{"formula": "tetragonal PrCuAs2", "sg": "P4/nmm, no. 129", "xc": "r2SCAN+rVV10", "mean atomic volume [A^3/atom]": 20}
{"formula": "orthorhombic AgAuSe", "sg": "Cmcm, no. 63", "xc": "r2SCAN", "mean atomic volume [A^3/atom]": 24}
{"formula": "cubic UNi4Zn", "sg": "F-43m, no. 216", "xc": "r2SCAN", "mean atomic volume [A^3/atom]": 13}
{"formula": "La6Ge2AsTe3", "sg": "C2/m", "xc": "r2SCAN+rVV10", "mean atomic volume [A^3/atom]": 32}
{"formula": "tetragonal Li2CaSn4", "sg": "I4/mmm, no. 139", "xc": "r2SCAN", "mean atomic volume [A^3/atom]": 24}
{"formula": "GeSi7O16", "sg": "Immm", "xc": "r2SCAN", "mean atomic volume [A^3/atom]": 8}
{"formula": "monoclinic Na2Ni3O5", "sg": "C2/m, no. 12", "xc": "r2SCAN+U+rVV10", "mean atomic volume [A^3/atom]": 10}
{"formula": "MgAl2B28", "sg": "P1", "xc": "HSE06", "mean atomic volume [A^3/atom]": 8}
{"formula": "AgMgGaSe3", "sg": "P21", "xc": "HSE06", "mean atomic volume [A^3/atom]": 26}
{"formula": "hexagonal MnNiGa", "sg": "P6_3/mmc, no. 194", "xc": "r2SCAN", "mean atomic volume [A^3/atom]": 13}
{"formula": "tetragonal Nd5CuTe4", "sg": "I4/m, no. 87", "xc": "r2SCAN+rVV10", "mean atomic volume [A^3/atom]": 31}
{"formula": "AgIn3As2Se2", "sg": "P-4m2", "xc": "r2SCAN", "mean atomic volume [A^3/atom]": 28}
{"formula": "Zn2VN3", "sg": "Cmc21", "xc": "r2SCAN", "mean atomic volume [A^3/atom]": 11}
{"formula": "cinnabar CdTe", "sg": "P3121", "xc": "HSE06+D3", "mean atomic volume [A^3/atom]": 30, "measured": "CdTe (F-43m): volume 34.01 Å³/atom (diffraction)"}
{"formula": "trigonal Ga36TeSe35", "sg": "P3m1, no. 156", "xc": "HSE06+D3", "mean atomic volume [A^3/atom]": 24}
{"formula": "cubic YTa3N6", "sg": "Ia-3, no. 206", "xc": "r2SCAN", "mean atomic volume [A^3/atom]": 12}
{"formula": "double perovskite Sr2SmNbO6", "xc": "r2SCAN", "mean atomic volume [A^3/atom]": 15}
{"formula": "monoclinic Cu2Ge3O8", "sg": "C2/m, no. 12", "xc": "r2SCAN+U", "mean atomic volume [A^3/atom]": 10}
{"formula": "NiAs-type platinum monobismuthide", "xc": "r2SCAN", "mean atomic volume [A^3/atom]": 23, "measured": "volume 22.13 Å³/atom (diffraction)"}
{"formula": "pyrochlore lutetium titanate", "xc": "HSEsol", "mean atomic volume [A^3/atom]": 11}
{"formula": "orthorhombic Y2Ir5B4", "sg": "Fmmm, no. 69", "xc": "PBEsol", "mean atomic volume [A^3/atom]": 14}
{"formula": "thallium indium disulfide-III", "xc": "r2SCAN+rVV10", "mean atomic volume [A^3/atom]": 24, "measured": "volume 23.43 Å³/atom (diffraction)"}
{"formula": "Ba2GeO4", "sg": "I4/mmm", "xc": "r2SCAN+U", "mean atomic volume [A^3/atom]": 15}
{"formula": "tetragonal Si3C", "sg": "P-4m2, no. 115", "xc": "r2SCAN", "mean atomic volume [A^3/atom]": 15}